Computed values

HSEsol predicts that KNaCdTe₂ (P-4m2, No. 115) has a formation energy from the elements of -0.85 eV atom⁻¹.

r2SCAN+D4 gives (SOCl₂)₂(Cl₂) (P2/c, No. 13) a volume per atom of 25.8 Å^3/atom.

DFT-r2SCAN gives LaPTe (P2₁/m, No. 11) a magnetic moment per atom of 0.00 μ_B/atom.

DFT-r2SCAN gives YbCoIn₅ (P4/mmm, No. 123) a formation energy from the elements of -0.28 eV atom⁻¹.

DFT-HSE06 predicts that FeSi₄P₄ (P1, No. 1) has a calculated smallest direct band-gap energy E_g,dir of 2.08 eV. Experimentally, FeSi4P4 (P1) has a smallest direct gap of 1.29 eV (powder, diffuse reflectance).

r2SCAN+rVV10 gives SrPdS₂ (Cmcm, No. 63) a density of 4.66 g/cm³, an E_hull (compound itself excluded from the hull) of 103 meV per atom and a cohesive energy of 4.51 eV atom⁻¹.

r2SCAN+rVV10 predicts that Fe₂AsSe₃ (C2/m, No. 12) (spin-paired calculation) has a volume per atom of 15.9 Å^3/atom.

DFT-r2SCAN predicts that Er₂TiIr₂Si₃ (Cmcm, No. 63) has a volume per atom of 16.7 Å^3/atom.

DFT-r2SCAN predicts that Sr₃Mn₄Ni₂P₆ (I4/mmm, No. 139) has a volume per atom of 18.7 Å^3/atom.

DFT-r2SCAN predicts that V₃TcB₄ (Pmm2, No. 25) has a magnetic moment per atom of 0.00 μ_B/atom.

r2SCAN+U predicts that CrSiO₃ (Pnma, No. 62) has a magnetic moment per atom of 0.00 μ_B/atom.

DFT-r2SCAN predicts that Zr₂PbN (P6₃/mmc, No. 194) has a density of 9.35 g/cm³, an E_hull (compound itself excluded from the hull) of 36 meV per atom, a cohesive energy of 5.85 eV atom⁻¹ and a total density of states (TDOS) at E_F of 0.45 per eV per atom.

r2SCAN+rVV10 gives Cs₃ScCl₆ (Fm-3m, No. 225) a density of 3.01 g/cm³, an E_hull (compound itself excluded from the hull) of 66 meV per atom and a cohesive energy of 3.87 eV atom⁻¹.

DFT-HSE06 gives CuInSnSe₄ (I-4, No. 82) a calculated smallest direct band-gap energy E_g,dir of 1.28 eV.

DFT-r2SCAN gives Sc2FeRh4SiB2 (P4/mbm) (remark: the magnetic order is undecided) a magnetic moment per atom of 0.03 μ_B/atom.

DFT-HSE06 predicts that Na₂LiVO₄ (I-42m, No. 121) has a calculated E_gap of 5.44 eV.

r2SCAN+rVV10 predicts that KClF₂ (I4/mcm, No. 140) has a density of 2.54 g/cm³, an E_hull (compound itself excluded from the hull) of 54 meV per atom and a cohesive energy of 2.80 eV atom⁻¹.

r2SCAN+U predicts that LaSc(BO₃)₂ (R-3, No. 148) has a formation energy from the elements of -3.38 eV atom⁻¹.

DFT-r2SCAN gives AgLuTe2 (P3m1) a volume per atom of 30.9 Å^3/atom.

r2SCAN+rVV10 gives Ag2Se (Cmcm) a formation energy from the elements of -0.09 eV atom⁻¹. Experimentally, Ag2Se (P212121) has a formation enthalpy of -43 kJ/mol (298 K, thermochemical tables).

r2SCAN+U gives RbFePdF6 (Pnma) a volume per atom of 15.6 Å^3/atom.

DFT-PBE gives Rb₂HgTe₂ (Ibam, No. 72) a density of 4.76 g/cm³ and a cohesive energy of 2.08 eV atom⁻¹.

DFT-r2SCAN predicts that ScAg₄ (I4/m, No. 87) has a volume per atom of 17.8 Å^3/atom. In the lab, ScAg4 (I4/m) shows a volume of 17.58 Å³/atom (diffraction).

G0W0@r2SCAN, before the exciton predicts that Li₃PS₄ (I-42m, No. 121) has a calculated G0W0 band gap without excitonic effects of 5.05 eV.